Calculated properties

TaPt9Ga2 (space group P4/mmm, #123), Cd on the Ga site, 1 of 8 replaced by r2SCAN meta-GGA → DOS near EF (about ±0.4 eV) 0.427 states/eV per atom
TiCu2Al (space group Fm-3m), Ru substituting for Ti, 1 in 8 by DFT-LDA → DOS near EF (about ±0.4 eV) 0.541 states/eV per atom
HfRh6Al5 (space group Cmmm, #65) by SOGGA → DOS near EF (about ±0.4 eV) 0.412 states/eV per atom
Fe3Ge (space group Pm-3m) by r²SCAN+rVV10 → DOS near EF (about ±0.4 eV) 0.495 states/eV per atom, largest local magnetic moment (spin contribution) 2.750 μ_B; vs expt.: ordered moment = 2.2 μB (for Fe, magnetization and Mossbauer spectroscopy)
MAX-phase Mo2GaC, In on the Mo site, 1 of 16 replaced by HSE06 hybrid DFT → DOS near EF (about ±0.4 eV) 0.430 states/eV per atom
Mg4AuSn (space group R-3m, #166), neutral O in an interstitial position, 24 atoms per supercell by DFT-LDA → DOS near EF (about ±0.4 eV) 0.383 states/eV per atom
Au5Sn2Sb2 (space group C2/m, #12), neutral Sn on the Sb site, 27 atoms per supercell by HISS → DOS near EF (about ±0.4 eV) 0.308 states/eV per atom
PtPd3Al3Si (space group R3), Ag substituting for Pt, 1 in 4 by TPSS → DOS near EF (about ±0.4 eV) 0.270 states/eV per atom